Within HSE06@PBE, LaH2F in #191 is found to have a calculated smallest direct gap of 3.304 eV.
strontium oxide (SrO) in #129 was studied in PBE, where its calculated energy gap equals 3.47 eV. In experiments on SrO (Fm-3m), the band gap is 5.8 eV.
Within MACE-MPA-0 (machine-learned potential), LiOs2CuO6 in R32 is found to have a mean atomic volume of 10.3 Å³ per atom.
dicopper tin trisulfide (Cu2SnS3) in #9 (+2% biaxial strain in the (001) plane, other dimensions held) was studied in LDA, where its E_strained − E_unstrained equals 8.948 meV atom⁻¹ and its average in-plane stress (tensile positive) equals 3.607 GPa.
Within PBE, ordered Sc0.5Al0.5N in #141 is found to have a crystal density of 4.101 g/cm^3, a mean NN distance of 2.051 Å, a lattice parameter a of 4.389 Å, a lattice parameter c of 8.405 Å and a shortest Al nearest-neighbor distance of 2.003 Å.
tungsten trioxide (WO3) in #63 was studied in mBJ, where its CBM effective mass equals 0.49 m_e. In the lab, WO3 (P21/c) shows an electron mass of 0.9 m_e (298 K, approximate value).
ilmenite-type magnesium metagermanate (on the lattice of MgTiO3) was studied in LDA, where its mean NN distance equals 1.909 Å and its avg. NN distance at the Ge site (6 neighbors) equals 1.917 Å.
Lu2ZnS4 in #227 (on the lattice of Lu2CdS4) was studied in PBE, where its mean NN distance equals 2.562 Å and its avg. NN distance at the Zn site (4 neighbors) equals 2.495 Å.
Within PET-OMat-S (machine-learned potential), rhombohedral BaTiO3 in R3m (-2% uniaxial strain along [0001]) is found to have a mean atomic volume of 13.3 Å³ per atom. Experimentally, unstrained BaTiO3 (R3m) has a volume of 12.84 Å³/atom (diffraction).
Within PBEsol, ordered Sc0.75Ga0.25N in #47 is found to have a θD from the mean sound velocity of 793.4 K.
CaMg4Y in P-6m2 (+1.6% biaxial strain in the (0001) plane) was studied in r2SCAN, where its density of electronic states g(E) within roughly 0.4 eV on either side of the Fermi level equals 0.723 states/eV per atom.
Sn2SiGeS4Se4 in C2 was studied in PBEsol, where its mean atomic volume equals 26.7 Å³ per atom.
Within PBE+D3(BJ), BiSbSe3 in #160 (-0.5% biaxial strain in the (0001) plane) is found to have an out-of-plane strain normal to (0001) of 0.534 %.
Within PBEsol, CdMnTe2 in #160 (remark: not the ground state) is found to have a net magnetic moment μ of 1.25 μB per atom.
Ga3B2N5 in #119 was studied in PET-OMat-S (machine-learned potential), where its formation energy per atom equals -0.48 eV atom⁻¹.
YRu2P2 in #139 was studied in PET-OMat-S (machine-learned potential), where its formation energy per atom equals -1.04 eV atom⁻¹.
Sc2AlN3 in #164 (+1.6% uniaxial strain along [0001], other dimensions held) was studied in r2SCAN, where its E_strained − E_unstrained equals 3.835 meV atom⁻¹ and its uniaxial stress σ (positive in tension) equals 7.942 GPa.
Within MACE-MPA-0 (machine-learned potential), ZnCdRh4O8 in #216 is found to have a lowest zone-center optical phonon frequency (negative if imaginary) of 118.5 1/cm.
Within PBE, hcp silver (+0.75% biaxial strain in the (0001) plane) is found to have a lattice parameter a of 2.955 Å, a lattice parameter c of 4.775 Å, a crystal density of 9.919 g/cm^3, a mean NN distance of 2.934 Å, a shortest center-to-vertex distance in the Ag coordination polyhedron of 2.934 Å and a d_max from Ag to its first coordination shell of 2.955 Å. In the lab, unstrained Ag (P63/mmc) shows a = 2.93, c = 4.79 Å (diffraction). In the lab, unstrained Ag (phase not stated) shows a density of 10.5 g/cm³ (293 K, cubic).
Mg2CdZnO4 in Pm was studied in MACE-MPA-0 (machine-learned potential), where its formation energy per atom equals -2.04 eV atom⁻¹.
W3Re in #223 (-3% biaxial strain in the (001) plane) was studied in SevenNet-l3i5 (machine-learned potential), where its E_strained − E_unstrained equals 49.36 meV atom⁻¹ and its average in-plane stress (tensile positive) equals -16.98 GPa.
Within SevenNet-l3i5+D3(BJ) (machine-learned potential), Au2ZnGeS4 in #121 (at 3 GPa) is found to have a mean atomic volume of 20.6 Å³ per atom.
NaAuZnO2 in #107 (at 7.5 GPa) was studied in LAK, where its density of electronic states g(E) within roughly 0.2 eV on either side of the Fermi level equals 0.131 states/eV per atom.
Sr2BiNbO6 in Pmm2 was studied in PBE (remark: doubtful: it includes the strain energy of another functional's geometry), where its formation energy per atom equals -2.50 eV atom⁻¹.